Computed values

## Ga$_{2}$B$_{5}$P$_{6}$Sb (R3m, rhombohedral)
DFT-r2SCAN results
lattice parameter along the a axis: 3.463 angstrom
c: 60.25 angstrom

## alpha-nickel molybdate
DFT-HSE06 results
lattice parameter along the a axis: 9.599 angstrom
b lattice parameter: 8.786 angstrom
c: 7.629 angstrom
conventional unit cell angle β: 114.0 deg
observed: a = 9.592, b = 8.755, c = 7.655 Å (powder, X-ray diffraction, on the paper's own axes)

## RbNaZnS$_{2}$ (C2/c, monoclinic), Ag$_{\mathrm{Zn}}$, 1 of 6 replaced
DFT-HSE06 results
lattice parameter along the a axis: 8.166 angstrom
b lattice parameter: 11.80 angstrom
c: 6.605 angstrom
mean distance between the dopant and its 4 nearest neighbours: 2.528 angstrom
ΔV$_{atom}$/V$_{atom}$: 1.255 %

## delafossite copper gallium oxide, Re$_{\mathrm{Ga}}$, dopant: Re, 7.69%
DFT-r2SCAN results
lattice parameter along the a axis: 2.989 angstrom
c: 17.18 angstrom
mean distance between the dopant and its 6 nearest neighbours: 2.050 angstrom
ΔV$_{atom}$/V$_{atom}$: 1.729 %

## LaYb$_{3}$S$_{6}$ (P2$_{1}$/m, monoclinic)
DFT-r2SCAN results
lattice parameter along the a axis: 10.97 angstrom
b lattice parameter: 3.989 angstrom
c: 11.29 angstrom

## GaSi$_{3}$C$_{3}$N (Pm, monoclinic), Sb$_{\mathrm{C}}$ (site 2 of 3), 1 of 12 replaced
DFT-r2SCAN results
lattice parameter along the a axis: 5.213 angstrom
b lattice parameter: 3.169 angstrom
c: 5.458 angstrom
mean distance between the dopant and its 4 nearest neighbours: 2.364 angstrom
ΔV$_{atom}$/V$_{atom}$: 7.155 %

## AgCrO$_{3}$F (C2/m, monoclinic), S$_{\mathrm{O}}$ (1-fold site), 1 of 12 replaced
rVV10 results
lattice parameter along the a axis: 9.802 angstrom
b lattice parameter: 8.002 angstrom
c: 4.589 angstrom
⟨d$_{NN}$⟩ at the dopant site: 2.127 angstrom
ΔV$_{atom}$/V$_{atom}$: 2.871 %

## 4H-SiC (P63mc), P substituting for C (site 2 of 2), 1 in 16
DFT-r2SCAN results
lattice parameter along the a axis: 3.114 angstrom
c: 10.21 angstrom
mean distance between the dopant and its 4 nearest neighbours: 2.169 angstrom
ΔV$_{atom}$/V$_{atom}$: 3.845 %